Computed values

According to MACE-MPA-0+D3(BJ) (machine-learned potential), B7As2Sb5 (space group R3m) has an average volume per atom of 16.9 Å³/atom.

According to vdW-DF3-opt2, PdSe2 (space group P21/c) has a min. optical phonon freq. at Γ (imag. as negative) of 63.88 cm^-1.

At the BEEF-vdW level, CuIn2AsSe2 (space group I-4m2) (-1.5% biaxial strain in the (001) plane) shows a min. optical phonon freq. at Γ (imag. as negative) of 42.43 cm^-1.

At the SevenNet-0 (machine-learned potential) level, Pb2CGe (space group Fmm2) shows an E_f of 0.66 eV atom⁻¹.

According to SCAN+rVV10, AuInI4 (space group I-4) has a m_e* of 0.32 m_e.

According to PET-OMat-S+D3(BJ) (machine-learned potential), SrCaO2 (space group R-3m) has an average volume per atom of 15.4 Å³/atom.

According to PET-OMat-S (machine-learned potential), HfZrVN3 (space group P63mc) has a VRH shear modulus G of 117.2 GPa, an E_Hill of 306.6 GPa, a C11 of 449.6 GPa, a C12 of 152.4 GPa, a C13 of 169.1 GPa and a C33 of 523.4 GPa.

At the GGA-PBEsol level, LaYAuGe (space group Amm2) shows a min. optical phonon freq. at Γ (imag. as negative) of 72.03 cm^-1, an electron-phonon mass enhancement parameter λ of 0.458 and an electron mean free path at 300 K of 3.551 nm.

According to r²SCAN, ruthenium (Ru) (uniaxial strain ε = +3% along [0001]) has an average volume per atom of 13.7 Å³/atom. Measurements on unstrained Ru (P63/mmc) find a volume of 13.57 Å³/atom (diffraction).

According to AM05, KAgZn3O4 (space group Cm) has a computed band gap of 0.30 eV.

At the GGA-PBEsol level, ZrNi2In (space group P63/mmc) shows an E_f of -0.43 eV atom⁻¹.

According to r²SCAN, Fe5Co3 (space group R32) has an E_f of -0.05 eV atom⁻¹.

At the GGA-PBEsol level, RbBrF2 (space group P63/mmc) shows a m_e* of 1.09 m_e.

According to r²SCAN, CaPt2B2C (space group I4/mmm) has an E_f of -0.61 eV atom⁻¹.

According to r²SCAN, PtNi4 (space group I4/m) (uniaxial strain ε = -3% along [110]) has a D(E) averaged from about 0.2 eV below to about 0.2 eV above E_F of 1.140 states/eV per atom, a spin polarisation near the Fermi level of -73.50 %, a max. atomic spin moment m_s of 0.835 Bohr magnetons, a ΔE vs. the undeformed cell of 7.392 meV per atom and a uniaxial stress σ (positive in tension) of -6.760 GPa.

According to DFT-LDA, Zr3Al3Si2C4 (space group P-3m1) (remark: doubtful: it includes the strain energy of another functional's geometry) has an E_f of -0.30 eV atom⁻¹.

At the MACE-MPA-0 (machine-learned potential) level, Tl4SbPBi2 (space group I-4) shows a C44 of 3.54 GPa, a Hill-averaged Poisson ratio of 0.431, a polycrystalline longitudinal sound velocity of 2.210 km s⁻¹, a transverse acoustic velocity v_T in polycrystalline form of 0.767 km s⁻¹ and a Debye temperature from elastic constants of 77.97 K.

At the GGA-PBEsol level, calcium metaantimonate (CaSb2O6) (space group C2/m) shows an average volume per atom of 14.1 Å³/atom. When CaSb2O6 (P-31m) is measured, the volume is 13.27 Å³/atom (294 K, diffraction).

According to r²SCAN, cotunnite (PbCl2) (space group Pnma) (at 2 GPa) has a bulk modulus of 42 GPa. As measured, PbCl2 (orthorhombic, Pnma) at ambient pressure has a bulk modulus of 28.94 GPa (298 K, adiabatic, Hill average of single-crystal constants, Brillouin scattering elastic constants).

According to r²SCAN, MgB2C2 (space group I4/mcm) has a crystallographic density D_x of 2.551 g/cm3, an average distance from each atom to its closest neighbor of 1.718 Å, a lattice parameter a of 5.265 Å, a cell parameter along the c axis of 6.570 Å and a mean Mg-site bond distance (CN = 16) of 2.596 Å.

According to GGA-PBEsol, Zr2PdSb3 (space group P-4m2) (remark: without LO-TO splitting) has a highest-frequency Γ mode without LO–TO splitting of 197 cm^-1.

According to r²SCAN+D3(BJ), Sc2Cl2I3Br (space group P1) (remark: doubtful) has a m_e* of 1.64 m_e.

According to r²SCAN, Mg6HfZr2In3 (space group C2/m) has an average volume per atom of 21.3 Å³/atom.

According to GGA-PBEsol, BaSn2S3 (space group I4/mmm) has a min. optical phonon freq. at Γ (imag. as negative) of -91.18 cm^-1, an onset energy of strong light absorption (abs. coeff. 10/μm) of 1.216 eV, a reflectivity at 589 nm of 44.44 %, a refractive index at a wavelength of 589 nm of 3.943, an extinction coefficient k at 589 nm of 1.988 and a refractive index at a wavelength of 193 nm of 1.578.

At the HSE level, KMgAsCl6 (space group P312) shows a computed lowest direct band-gap energy E_dir of 4.512 eV.

According to HSE, Mo2CSi (space group Pmn21) has an average volume per atom of 12.6 Å³/atom.

At the vdW-DF2 level, In2Al2NP3 (space group Amm2) shows an average volume per atom of 21.7 Å³/atom.

According to r²SCAN, HfRh2Ga (space group I4/mmm) has an intrinsic resistivity at 300 K of 15.5 μΩ-cm.

At the HSE level, CdGa2SnAs4 (space group I-42m) shows a m_e* of 0.03 m_e.

According to GGA-PBEsol, YSi2TaO8 (space group I-4) has a bulk modulus of 232 GPa.

At the rVV10 level, SnHfS2Se2 (space group P3m1) (at the lattice parameters of SnPtS2Se2) shows a min. optical phonon freq. at Γ (imag. as negative) of 22.30 cm^-1.

According to rVV10, Ga2Se2Te (space group R-3m) (remark: without LO-TO splitting) has a highest-frequency Γ mode without LO–TO splitting of 213 cm^-1.